Simulation summary

MACE-MPA-0 (machine-learned potential) predicts that RbLiF2 [C2/c] (+2.4% uniaxial strain along [100], other dimensions held) has a strain-induced change in total energy of 1.615 meV/atom and a stress along the uniaxial loading direction (positive for tension) of 1.250 GPa.
PBE predicts that Mo1 N3 W2 [P3m1] (under biaxial strain of +1% in the (0001) plane) has a density of states N(E) averaged over approximately E_F ± 0.4 eV of 0.711 states/eV per atom and a direction-averaged in-plane stress σ_ip (positive for tension) of 3.825 GPa.
vdW-DF-cx gives MgLu2Al [Fm-3m] a cell volume per atom of 22.5 A^3/atom.
PBE+D3(BJ) predicts that Hf2SSe2Te [P3m1] (at 1.5 GPa) has a cell volume per atom of 23.6 A^3/atom.
PBE predicts that Mo1 O5 Zr1 [Pm] (remark: doubtful) has an electron effective mass of 0.81 mₑ.
PBEsol gives ordered ScGa0.5Al0.5O3 [R3] an elastic Debye temperature θ_D of 683.9 K.
PET-OMat-S (machine-learned potential) gives a 2D slab of ordered MoSe1.5Te0.5 an in-plane ⟨Y_2D⟩ of 85.71 N/m.
PBEsol predicts that Ag3 Mo2 Ni3 [Pm] (shear strain of +3% between the [010] and [100] directions) has a density of states N(E) averaged over approximately E_F ± 0.2 eV of 0.843 states/eV per atom, a strain-induced change in total energy of 2.158 meV/atom and a shearing stress of 1.649 GPa.
PET-OMat-S+D3(BJ) (machine-learned potential) gives a sheet of BiSb3S3Te3 (+3% biaxial strain in its plane) a strain-induced change in total energy of 11.05 meV/atom and a mean normal membrane stress (tension positive) of 1.920 N/m.
Experimentally, SrFe2As2 (I4/mmm) has a plasma energy of 1.5 eV (single crystal, in the basal plane, low-frequency Drude component, above the spin density wave transition, approximate, optical reflectance), a plasma energy of 2.16 eV (single crystal, in the basal plane, 300 K, ellipsometry) and a plasma energy of 2.16 eV (in the basal plane, for the total of two Drude terms, at 300 K, by spectroscopic ellipsometry, on a single crystal). PBE gives SrFe2As2 [I4/mmm] (remark: doubtful) a density of states N(E) averaged over approximately E_F ± 0.2 eV of 0.620 states/eV per atom, a free-carrier plasma energy averaged over all directions of 2.753 eV, a Drude ħω_p (ab-plane component) of 2.844 eV, a Drude plasma energy ħω_p along the c axis of 2.561 eV, an orientation-averaged ρλ product of 21.37 10⁻¹⁶ Ω m² and a bulk resistivity × MFP, basal plane of 20.67 10⁻¹⁶ Ω m².
MACE-MPA-0 (machine-learned potential) predicts that CuIn2Se3Br [P1] (-1% uniaxial strain along [100]) has a strain-induced change in total energy of 0.151 meV/atom and a stress along the uniaxial loading direction (positive for tension) of -0.168 GPa.
Experiment gives As1 Mn1 (NiAs type, P63/mmc) an ordered moment of 3.5 μB (powder, for Mn, 130 K, magnetic form factor extrapolated to zero scattering vector, neutron diffraction). PBEsol predicts that As1 Mn1 [Pnma] has a density of states N(E) averaged over approximately E_F ± 0.2 eV of 0.552 states/eV per atom, a spin polarization near E_F of -35.89 % and a maximum local spin moment of 1.678 μB.
HSE06@PBE gives a 2D slab of I2 Mg1 a theoretical energy gap of 4.61 eV.
r²SCAN gives Fe3 N4 [Fd-3m] a density of states N(E) averaged over approximately E_F ± 0.4 eV of 0.519 states/eV per atom, a spin polarization near E_F of -9.26 % and a maximum local spin moment of 2.450 μB.
PET-OMat-S (machine-learned potential) predicts that Al1 P1 Pd2 Ti2 [R3m] has a B_0 of 136 GPa.
MACE-MPA-0 (machine-learned potential) gives Co8 Cu1 Nb1 Ti2 [Pmm2] a cell volume per atom of 12.4 A^3/atom.